Within r²SCAN+U, GdY3Fe4O12 (Pm) (remark: the magnetic order is undecided) is found to have a maximum atomic magnetic moment μ<sub>max</sub> of 6.85 μ_B, a magnetization of 0.36 T and a magnetic energy difference ΔE = E<sub>other</sub> − E<sub>FM</sub> (lowest-energy other order) of -168 meV per magnetic atom. orthorhombic CoTiSi (Pnma) was studied in r2SCAN meta-GGA, where its maximum atomic magnetic moment μ<sub>max</sub> equals 0.67 μ_B, its magnetization equals 0.25 T, its magnitude of the spin polarization at the Fermi level equals 16 % and its magnetic energy difference ΔE = E<sub>other</sub> − E<sub>FM</sub> (lowest-energy other order) equals 14 meV per magnetic atom. Within r2SCAN meta-GGA, tetragonal Sn<sub>2</sub>La<sub>4</sub>O (I4/mmm) is found to have a maximum atomic magnetic moment μ<sub>max</sub> of 0.18 μ_B, a magnetization of 0.08 T and a magnitude of the spin polarization at the Fermi level of 46 %. In experiments on MnNdO3 (Pnma), the ordered moment is 4.1 μB (orthorhombic perovskite, for Mn, 2 K, A-type antiferromagnetic Mn order, neutron powder diffraction). Within r²SCAN+U, orthorhombic MnNdO<sub>3</sub> (remark: 4f moments left out) is found to have a maximum atomic magnetic moment μ<sub>max</sub> of 3.36 μ_B, a magnetization of 0.77 T and a magnetic energy difference ΔE = E<sub>other</sub> − E<sub>FM</sub> (lowest-energy other order) of 6 meV per magnetic atom. tetragonal In<sub>3</sub>RhSc<sub>4</sub> (P4/mmm) was studied in r2SCAN meta-GGA (remark: the magnetic order is undecided), where its maximum atomic magnetic moment μ<sub>max</sub> equals 0.39 μ_B, its magnetization equals 0.00 T, its magnitude of the spin polarization at the Fermi level equals 0.00 % and its magnetic energy difference ΔE = E<sub>other</sub> − E<sub>FM</sub> (lowest-energy other order) equals -3 meV per magnetic atom. Co2Te3O8 (C2/c) was studied in GGA-PBEsol, where its maximum atomic magnetic moment μ<sub>max</sub> equals 2.30 μ_B, its magnetization equals 0.00 T and its magnetic energy difference ΔE = E<sub>other</sub> − E<sub>FM</sub> (lowest-energy other order) equals -64 meV per magnetic atom. Within r2SCAN meta-GGA, orthorhombic Gd<sub>3</sub>B<sub>2</sub>N<sub>4</sub> (Immm) (remark: the magnetic order is undecided) is found to have a maximum atomic magnetic moment μ<sub>max</sub> of 6.96 μ_B, a magnetization of 0.00 T, a magnitude of the spin polarization at the Fermi level of 0.00 % and a magnetic energy difference ΔE = E<sub>other</sub> − E<sub>FM</sub> (lowest-energy other order) of -10 meV per magnetic atom. double perovskite OsCaBa<sub>2</sub>O<sub>6</sub> was studied in r2SCAN meta-GGA, where its maximum atomic magnetic moment μ<sub>max</sub> equals 0.90 μ_B, its magnetization equals 0.16 T, its magnitude of the spin polarization at the Fermi level equals 100 % and its magnetic energy difference ΔE = E<sub>other</sub> − E<sub>FM</sub> (lowest-energy other order) equals 7 meV per magnetic atom. In experiments on V2CoO6 (C2/m), the ordered moment is 4.77 μB (for Co, including a large orbital part, at 4 K, by neutron diffraction, on a powder) and the saturation moment per atom is 0.5 μB (powder, in a saturating field, 2 K, SQUID-VSM). alpha-V<sub>2</sub>CoO<sub>6</sub> was studied in r²SCAN+U, where its maximum atomic magnetic moment μ<sub>max</sub> equals 2.57 μ_B, its magnetization equals 0.00 T and its magnetic energy difference ΔE = E<sub>other</sub> − E<sub>FM</sub> (lowest-energy other order) equals -1 meV per magnetic atom. trigonal Ru<sub>15</sub>VB<sub>24</sub> (P3m1) was studied in r2SCAN meta-GGA (remark: the magnetic order is undecided), where its maximum atomic magnetic moment μ<sub>max</sub> equals 0.19 μ_B, its magnetization equals 0.01 T, its magnitude of the spin polarization at the Fermi level equals 2 % and its magnetic energy difference ΔE = E<sub>other</sub> − E<sub>FM</sub> (lowest-energy other order) equals 0.0 meV per magnetic atom. As measured, CoFe3 (phase not stated) has a saturation magnetisation of 2.504 T (298 K). Within r2SCAN meta-GGA, tetragonal CoFe<sub>3</sub> (P4/mmm) is found to have a maximum atomic magnetic moment μ<sub>max</sub> of 2.90 μ_B, a magnetization of 2.50 T and a magnitude of the spin polarization at the Fermi level of 22 %. Measurements on In5RhCe (P4/mmm) find an ordered moment of 0.59 μB (tetragonal HoCoGa5-type, single crystal, for Ce, neutron diffraction refinement). tetragonal In<sub>5</sub>RhCe (P4/mmm) was studied in r2SCAN meta-GGA, where its maximum atomic magnetic moment μ<sub>max</sub> equals 0.96 μ_B, its magnetization equals 0.00 T, its magnitude of the spin polarization at the Fermi level equals 0.00 % and its magnetic energy difference ΔE = E<sub>other</sub> − E<sub>FM</sub> (lowest-energy other order) equals -12 meV per magnetic atom. Within r²SCAN+rVV10, tetragonal Al<sub>2</sub>RhMn (P4/mmm) is found to have a maximum atomic magnetic moment μ<sub>max</sub> of 2.84 μ_B, a magnetization of 0.56 T, a magnitude of the spin polarization at the Fermi level of 13 % and a magnetic energy difference ΔE = E<sub>other</sub> − E<sub>FM</sub> (lowest-energy other order) of 26 meV per magnetic atom. In experiments on CrYO3 (Pnma), the ordered moment is 2.45 μB (orthorhombic perovskite, for Cr, 12 K, neutron powder diffraction). Within r²SCAN+U+rVV10, perovskite CrYO<sub>3</sub> is found to have a maximum atomic magnetic moment μ<sub>max</sub> of 2.36 μ_B, a magnetization of 0.00 T and a magnetic energy difference ΔE = E<sub>other</sub> − E<sub>FM</sub> (lowest-energy other order) of -27 meV per magnetic atom. tetragonal AlCo<sub>2</sub>Fe<sub>2</sub> (I4/mmm) was studied in r2SCAN meta-GGA, where its maximum atomic magnetic moment μ<sub>max</sub> equals 2.92 μ_B, its magnetization equals 1.64 T, its magnitude of the spin polarization at the Fermi level equals 4 % and its magnetic energy difference ΔE = E<sub>other</sub> − E<sub>FM</sub> (lowest-energy other order) equals 6 meV per magnetic atom. Within r²SCAN+rVV10, monoclinic CrHgTeO<sub>6</sub> (C2/c) is found to have a maximum atomic magnetic moment μ<sub>max</sub> of 1.65 μ_B, a magnetization of 0.00 T and a magnetic energy difference ΔE = E<sub>other</sub> − E<sub>FM</sub> (lowest-energy other order) of -5 meV per magnetic atom. Within r2SCAN meta-GGA, orthorhombic GaMg<sub>16</sub>Sr<sub>7</sub>O<sub>24</sub> (Fmm2) (remark: the magnetic order is undecided) is found to have a maximum atomic magnetic moment μ<sub>max</sub> of 0.13 μ_B and a magnetization of 0.02 T. Within r2SCAN meta-GGA, tetragonal Ga<sub>2</sub>FeMn (I4/mmm) is found to have a maximum atomic magnetic moment μ<sub>max</sub> of 3.44 μ_B, a magnetization of 0.00 T, a magnitude of the spin polarization at the Fermi level of 0.00 % and a magnetic energy difference ΔE = E<sub>other</sub> − E<sub>FM</sub> (lowest-energy other order) of -37 meV per magnetic atom. rhombohedral NbSr<sub>8</sub>Ba<sub>7</sub>O<sub>16</sub> (R-3m) was studied in r2SCAN meta-GGA, where its maximum atomic magnetic moment μ<sub>max</sub> equals 1.45 μ_B, its magnetization equals 0.00 T and its magnetic energy difference ΔE = E<sub>other</sub> − E<sub>FM</sub> (lowest-energy other order) equals -35 meV per magnetic atom. Within r2SCAN meta-GGA, Gd2Tl (P63/mmc) is found to have a maximum atomic magnetic moment μ<sub>max</sub> of 7.66 μ_B, a magnetization of 0.00 T, a magnitude of the spin polarization at the Fermi level of 0.00 % and a magnetic energy difference ΔE = E<sub>other</sub> − E<sub>FM</sub> (lowest-energy other order) of -5 meV per magnetic atom. Within r²SCAN+rVV10, Ir2AsO6 (C2/m) (remark: the magnetic order is undecided) is found to have a maximum atomic magnetic moment μ<sub>max</sub> of 0.20 μ_B, a magnetization of 0.10 T, a magnitude of the spin polarization at the Fermi level of 68 % and a magnetic energy difference ΔE = E<sub>other</sub> − E<sub>FM</sub> (lowest-energy other order) of 0.0 meV per magnetic atom. Within r²SCAN+U, rhombohedral CaCrTiP<sub>3</sub>O<sub>12</sub> (R3c) is found to have a maximum atomic magnetic moment μ<sub>max</sub> of 2.39 μ_B, a magnetization of 0.00 T and a magnetic energy difference ΔE = E<sub>other</sub> − E<sub>FM</sub> (lowest-energy other order) of -2 meV per magnetic atom. Within r2SCAN meta-GGA, AlIr2O6 (P321) (remark: the magnetic order is undecided) is found to have a maximum atomic magnetic moment μ<sub>max</sub> of 0.33 μ_B, a magnetization of 0.21 T, a magnitude of the spin polarization at the Fermi level of 45 % and a magnetic energy difference ΔE = E<sub>other</sub> − E<sub>FM</sub> (lowest-energy other order) of 0.0 meV per magnetic atom. Within r2SCAN meta-GGA, Bi7Ga16ReS32 (I4) (remark: the magnetic order is undecided) is found to have a maximum atomic magnetic moment μ<sub>max</sub> of 1.26 μ_B, a magnetization of 0.02 T and a magnetic energy difference ΔE = E<sub>other</sub> − E<sub>FM</sub> (lowest-energy other order) of 0.0 meV per magnetic atom. Within r²SCAN+rVV10, cubic VRu<sub>2</sub>Ge (Fm-3m) (remark: the magnetic order is undecided) is found to have a maximum atomic magnetic moment μ<sub>max</sub> of 1.03 μ_B, a magnetization of 0.22 T, a magnitude of the spin polarization at the Fermi level of 98 % and a magnetic energy difference ΔE = E<sub>other</sub> − E<sub>FM</sub> (lowest-energy other order) of 3 meV per magnetic atom. Within r²SCAN+U, Fe4As5O13 (P-1) (remark: the magnetic order is undecided) is found to have a maximum atomic magnetic moment μ<sub>max</sub> of 3.98 μ_B, a magnetization of 0.15 T and a magnetic energy difference ΔE = E<sub>other</sub> − E<sub>FM</sub> (lowest-energy other order) of -36 meV per magnetic atom. Within r²SCAN+U, monoclinic TcW<sub>8</sub>Al<sub>7</sub>O<sub>32</sub> (Cm) (remark: the magnetic order is undecided) is found to have a maximum atomic magnetic moment μ<sub>max</sub> of 1.53 μ_B, a magnetization of 0.05 T and a magnetic energy difference ΔE = E<sub>other</sub> − E<sub>FM</sub> (lowest-energy other order) of 0.0 meV per magnetic atom. hexagonal VGe<sub>2</sub> (P6<sub>2</sub>22) was studied in r2SCAN meta-GGA, where its maximum atomic magnetic moment μ<sub>max</sub> equals 0.43 μ_B, its magnetization equals 0.11 T, its magnitude of the spin polarization at the Fermi level equals 34 % and its magnetic energy difference ΔE = E<sub>other</sub> − E<sub>FM</sub> (lowest-energy other order) equals 7 meV per magnetic atom. orthorhombic Al<sub>7</sub>Cu<sub>5</sub>Pu (Imm2) was studied in r2SCAN meta-GGA, where its maximum atomic magnetic moment μ<sub>max</sub> equals 4.91 μ_B, its magnetization equals 0.00 T, its magnitude of the spin polarization at the Fermi level equals 0.00 % and its magnetic energy difference ΔE = E<sub>other</sub> − E<sub>FM</sub> (lowest-energy other order) equals -42 meV per magnetic atom. Within r2SCAN meta-GGA, orthorhombic Co<sub>2</sub>TiHf<sub>2</sub>Si<sub>3</sub> (Cmcm) (remark: the magnetic order is undecided) is found to have a maximum atomic magnetic moment μ<sub>max</sub> of 0.71 μ_B, a magnetization of 0.00 T, a magnitude of the spin polarization at the Fermi level of 0.00 % and a magnetic energy difference ΔE = E<sub>other</sub> − E<sub>FM</sub> (lowest-energy other order) of -1 meV per magnetic atom. Within r²SCAN+rVV10, Cs8MnAu8I15Br8 (P1) (remark: the magnetic order is undecided) is found to have a maximum atomic magnetic moment μ<sub>max</sub> of 4.34 μ_B, a magnetization of 0.04 T, a magnitude of the spin polarization at the Fermi level of 3 % and a magnetic energy difference ΔE = E<sub>other</sub> − E<sub>FM</sub> (lowest-energy other order) of 0.0 meV per magnetic atom. tetragonal InGd (P4/mmm) was studied in r2SCAN meta-GGA, where its maximum atomic magnetic moment μ<sub>max</sub> equals 7.42 μ_B, its magnetization equals 0.00 T, its magnitude of the spin polarization at the Fermi level equals 0.00 % and its magnetic energy difference ΔE = E<sub>other</sub> − E<sub>FM</sub> (lowest-energy other order) equals -26 meV per magnetic atom.